Q: What does PBEsol give for GaIn2BAs4 [I-4]?
A: The directional harmonic mean hole mass ⟨1/mh*⟩⁻¹ is 0.082 m₀.

Q: What does PET-OMat-S (machine-learned potential) give for TiMoCN [R3m]?
A: The E_f is -0.8 eV/atom.

Q: What does HSE06@PBE give for CdPbCs2Cl6 [P4/mmm] (+0.5% isotropic strain within the (001) plane)?
A: The theoretical E_gap is 2.0 eV.

Task: estimate the PBE result for Cr2F5 [C2/c] (spins ferromagnetic).
Answer: E_f -2.5 eV/atom

Task: estimate the PET-MAD-S 1.6 (machine-learned potential) result for RhRu [C2/m] (+0.8% isotropic strain within the (100) plane).
Answer: mean atomic volume 14 Å3/atom

Experimentally, Co2FeGe (Fm-3m) has a formation enthalpy of -46.39 kJ/mol, or -0.1202 eV/atom (powder, 298 K, high-temperature direct synthesis calorimetry).
Q: What does SevenNet-l3i5 (machine-learned potential) give for Heusler Co2FeGe?
A: The E_f is -0.2 eV/atom.

Experiment gives NbHf (phase not stated) a band gap of 0 eV (a metal, no gap).
Q: What does vdW-DF give for NbHf [P21/m]?
A: The theoretical E_gap is 0.0 eV.

Experiment gives unstrained ZrO2 (cubic, Fm-3m) a Young's modulus of 200 GPa (ceramic, 293 K), a C11 of 410 GPa (single crystal) and a C12 of 110 GPa (single crystal). Experiment gives unstrained ZrO2 (monoclinic, P21/c) a shear modulus of 96.3 GPa (polycrystal, 298 K).
Q: What does r2SCAN+rVV10 give for ZrO2 [Fm-3m] (with the lattice vectors of CeO2)?
A: The directional harmonic mean hole mass ⟨1/mh*⟩⁻¹ is 0.736 m₀, the GH is 53.34 GPa, the Hill-averaged Young's modulus is 136.3 GPa, the second-order elastic constant C11 is 333.8 GPa and the second-order elastic constant C12 is -13.30 GPa.